Computed values

According to PBEsol+SOC, orthorhombic TaMnIrNi (No. 47) has a near-Fermi-level density of states (DOS, window half-width ≈ 0.2 eV) of 0.800 states/eV per atom, a largest atomic spin magnetic moment of 2.518 μ_B and a magnitude of the largest atomic orbital magnetic moment of 0.032 μ_B.

According to MEAM (force field), orthorhombic V5Pd (No. 65) (uniaxial strain ∥ [001]: -2.25%, transverse dimensions constant) (remark: doubtful: it relaxed to a cell whose proportions differ from the given one's by over 8%; without LO-TO splitting) has a maximum zone-center phonon frequency (no LO-TO splitting) of 305 cm^-1.

At the r2SCAN-L level, monoclinic Si3C (No. 12) (+1.5% (001) biaxial strain, out-of-plane dimension fixed) shows a near-Fermi-level density of states (DOS, window half-width ≈ 0.2 eV) of 0.241 states/eV per atom.

According to HISS+SOC, monoclinic Cs2KRbAu2P2 (No. 6) has a mean atomic volume of 32.6 Å3/atom.

According to SevenNet-l3i5+D3(BJ) (machine-learned potential), rhombohedral Sc3YO6 (No. 148) has a mean atomic volume of 12.8 Å3/atom.

According to OFR2, sinoite (disilicon dinitride oxide) has a calculated E_g^dir of 4.987 eV.

According to mBEEF, rhombohedral ordered Ge0.5Si0.5C (No. 160) has a mean atomic volume of 11.4 Å3/atom.

At the LDA (VWN) level, tetragonal LiBeP (No. 129) ([001] axis strained uniaxially by +1.5%) shows an electron effective mass m* of 0.32 m0.

According to DFT-PBEsol, tetragonal Pb5SSe2Te2 (No. 107) (remark: without LO-TO splitting) has a maximum zone-center phonon frequency (no LO-TO splitting) of 194 cm^-1.

According to DFT-r2SCAN, GaAl4N5 (Immm) (+3% uniaxial strain along [010], other dimensions held) has an E(ε) − E(0) of 9.240 meV atom⁻¹ and a uniaxial stress (+ tensile, − compressive) of 11.30 GPa.

According to DFT-r2SCAN, rhombohedral MgCu2Zn2O5 (No. 160) (constrained to the MgCd2Zn2O5 lattice) has a near-Fermi-level density of states (DOS, window half-width ≈ 0.2 eV) of 0.676 states/eV per atom.

At the DFT-r2SCAN level, trigonal B3PAsSb (No. 156) (-2.25% (0001) biaxial strain, out-of-plane dimension fixed) (remark: without LO-TO splitting) shows a maximum zone-center phonon frequency (no LO-TO splitting) of 811 cm^-1.

According to DFT-r2SCAN, orthorhombic ordered Ge0.25Sn0.625Si0.125 (No. 35) (+1.5% (001) biaxial strain) has a near-Fermi-level density of states (DOS, window half-width ≈ 0.2 eV) of 0.086 states/eV per atom, an E(ε) − E(0) of 3.282 meV atom⁻¹ and an average in-plane normal stress (+ tensile, − compressive) of 1.151 GPa.

At the MACE-MPA-0 (machine-learned potential) level, tetragonal BaSr2Ga (No. 123) (remark: without LO-TO splitting) shows a maximum zone-center phonon frequency (no LO-TO splitting) of 111 cm^-1.

According to DFT-PBEsol, monoclinic ordered Cs0.25Rb0.75I2 (No. 8) has a G_VRH of 2.94 GPa, a Young's modulus (Voigt–Reuss–Hill average) of 7.92 GPa, a polycrystalline Poisson's ratio ν (Hill average) of 0.345, a longitudinal acoustic velocity (polycrystalline average) of 1.798 km s⁻¹ and a transverse wave speed c_T in a polycrystalline solid of 0.874 km s⁻¹.

According to AM05, tetragonal KAg2VO4 (No. 121) has a mean atomic volume of 15.2 Å3/atom.

According to rSCAN, tetragonal Ag5PdSn2 (No. 139) (remark: doubtful: it includes the strain energy of another functional's geometry) has a ΔH_f of -0.05 eV per atom.

According to DFT-r2SCAN, alpha-lithium oxide has a lowest zone-center optical phonon frequency (negative if imaginary) of 459.3 cm^-1, a mean high-frequency relative permittivity of 2.736, a zero-frequency electronic refractive index (directional average) of 1.654 and an optical birefringence (extraordinary minus ordinary) of 0.000. As measured, Li2O (Fm-3m) has an electronic permittivity of 2.68 (infrared reflectivity) and a refractive index of 1.644 (at 589 nm, handbook value).

According to DFT-r2SCAN, orthorhombic MgCdZr2Zn2 (No. 74) has a density ρ of 6.442 g/cc, an average nearest-neighbor distance ⟨d_NN⟩ of 2.854 Å, a lattice parameter a of 4.381 Å, a b-axis lattice constant of 4.404 Å, a unit cell dimension c of 24.04 Å and a mean interatomic distance between magnesium and its 12 nearest neighbouring atoms of 3.014 Å.

According to rMS-RPBEl, tetragonal Hf2ZnCu (No. 123) has a near-Fermi-level density of states (DOS, window half-width ≈ 0.2 eV) of 1.065 states/eV per atom and a mean Fermi speed of 2.274 10⁵ m/s.

According to DFT-r2SCAN, Pd2CuAl4 (P4/mmm) has a near-Fermi-level density of states (DOS, window half-width ≈ 0.2 eV) of 0.270 states/eV per atom.

At the DFT-HSE06 level, monoclinic PbHg2S3 (No. 9) (constrained to the CdHg2S3 lattice) (remark: doubtful: a control may not isolate what it is meant to, or may not be quite as described) shows a calculated E_g^dir of 2.278 eV.

According to HSE06+D3(BJ), monoclinic copper(III) fluoride (CuF3) (No. 12) (-2.4% (001) biaxial strain, out-of-plane dimension fixed) (remark: without LO-TO splitting) has a maximum zone-center phonon frequency (no LO-TO splitting) of 543 cm^-1.

At the mBJ level, orthorhombic ordered BeTe0.75Se0.25 (No. 38) (+1% (010) biaxial strain) shows a calculated E_g^dir of 2.536 eV.

According to PET-MAD-S 1.6+D3(BJ) (machine-learned potential), Al2InGaN4 (Amm2) has a ΔH_f of -0.99 eV per atom.

At the MS2 level, rhombohedral LiNbS3 (No. 161) shows a hole effective mass (harmonic mean over directions) of 0.791 m0.

At the DFT-r2SCAN level, chalcopyrite CuBSe2 (uniaxial strain ∥ [110]: +3%, transverse dimensions constant) shows a lowest zone-center optical phonon frequency (negative if imaginary) of 73.32 cm^-1, a mean high-frequency relative permittivity of 8.854 and a zero-frequency electronic refractive index (directional average) of 2.975.

According to PET-OMAD-S+D3(BJ) (machine-learned potential), cubic tin tetrachloride (SnCl4) (No. 215) has a mean atomic volume of 28.1 Å3/atom.

At the optB86b-vdW level, trigonal Sn2SSeTe2 (No. 156) (+2% (0001) biaxial strain, out-of-plane dimension fixed) shows a near-Fermi-level density of states (DOS, window half-width ≈ 0.2 eV) of 0.368 states/eV per atom.

According to mBEEF, tetragonal BaBe2Sb2 (No. 139) has a ΔH_f of -0.38 eV per atom.

At the SG4 level, hexagonal titanium (Ti) (No. 191) shows a mean Fermi speed of 2.303 10⁵ m/s.

According to OFR2, SrRuCdH6 (R3m) has a calculated energy gap of 2.51 eV.